Simulation summary

Within r2SCAN, luzonite (Cu<sub>3</sub>AsS<sub>4</sub>) (ε<sub>biax</sub> = +2.4% in the (100) plane) is found to have an average volume per atom of 18.4 Å³/atom. Experiment gives unstrained Cu3AsS4 (Pmn21) a volume of 18.27 Å³/atom (diffraction).
tetragonal La<sub>3</sub>Ni<sub>2</sub>N<sub>6</sub> (I4/mmm) was studied in PBEsol+DMFT (remark: not the ground state), where its largest screened d-shell local moment in the paramagnetic phase equals 0.026 μB, its largest instantaneous d-electron local moment equals 0.919 μB and its QP mass enhancement equals 1.036.
Within MGGAC, rhombohedral Li<sub>3</sub>NbSeTe<sub>3</sub> (R3m) is found to have a theoretical direct band gap of 2.435 eV.
tetragonal Na<sub>5</sub>CuO<sub>2</sub>Te (P4/mmm) (under +3.6% shear between [100] and [001]) was studied in DD-r2SCANH, where its theoretical direct band gap equals 3.830 eV.
Within PBEsol, AlGeTaO6 (#102) is found to have an elastic constant C<sub>13</sub> of 151.8 GPa, an elastic constant C<sub>33</sub> of 498.8 GPa, an elastic constant C<sub>44</sub> of 132.7 GPa, a VRH Poisson's ratio of 0.265, a speed of sound (longitudinal, polycrystalline) of 7.643 km/s and a transverse sound velocity v<sub>t</sub> of the polycrystalline aggregate of 4.323 km/s.
D019 Ti<sub>3</sub>In (P6<sub>3</sub>/mmc) (ε<sub>biax</sub> = +1% in the (0001) plane) was studied in SOGGA11, where its average volume per atom equals 19.3 Å³/atom.
Within r2SCAN, cubic Nb<sub>2</sub>CrMn (Fm-3m) is found to have a bulk elastic modulus of 223 GPa.
tetragonal Ti<sub>4</sub>CuAl<sub>5</sub> (P4/mmm) was studied in MACE-MPA-0 (machine-learned potential), where its Hill shear modulus equals 66.75 GPa, its Young's modulus (Voigt–Reuss–Hill average) equals 170.5 GPa, its elastic constant C<sub>11</sub> equals 221.3 GPa, its elastic constant C<sub>12</sub> equals 52.56 GPa, its elastic constant C<sub>13</sub> equals 106.9 GPa and its elastic constant C<sub>33</sub> equals 171.5 GPa.
monoclinic Sr<sub>2</sub>ZrPbO<sub>6</sub> (C2/m) was studied in PBEsol, where its theoretical direct band gap equals 2.198 eV.
monoclinic Na<sub>2</sub>Te<sub>5</sub> (C2/m) was studied in PBEsol (remark: without LO-TO splitting), where its top zone-centre optical mode equals 144 cm^-1.
Within PET-OMAD-S (machine-learned potential), tetragonal CaAuAs (I4<sub>1</sub>md) is found to have a Hill shear modulus of 22.15 GPa, a Young's modulus (Voigt–Reuss–Hill average) of 60.06 GPa, a ΔE relative to P-6m2 of 17.79 meV per atom, a VRH Poisson's ratio of 0.356, a speed of sound (longitudinal, polycrystalline) of 3.590 km/s and a transverse sound velocity v<sub>t</sub> of the polycrystalline aggregate of 1.699 km/s.
tetragonal Zr<sub>8</sub>In<sub>4</sub>GaSn<sub>3</sub> (I4/mmm) was studied in vdW-DF3-opt2 (remark: doubtful), where its density of states N(E) averaged over approximately E<sub>F</sub> ± 0.4 eV equals 0.621 states/eV per atom.
Within LDA (VWN), V2S3Se (P3m1) is found to have a magnetic moment of 0.00 μB/atom.
Within r2SCAN, hexagonal Cs<sub>2</sub>NbVS<sub>4</sub> (P-6m2) is found to have a bulk elastic modulus of 70 GPa.
Within PET-MAD-S 1.6 (machine-learned potential), monoclinic Si<sub>2</sub>GeC<sub>3</sub> (Cm) (ε<sub>biax</sub> = -0.8% in the (100) plane) is found to have a strain energy E<sub>s</sub> of 2.318 meV per atom and a ⟨σ<sub>∥</sub>⟩ (tension positive) of -4.409 GPa.
Within r2SCAN+rVV10, trigonal Sn<sub>2</sub>GeTe<sub>6</sub> (P-3m1) is found to have a density of states N(E) averaged over approximately E<sub>F</sub> ± 0.2 eV of 0.517 states/eV per atom.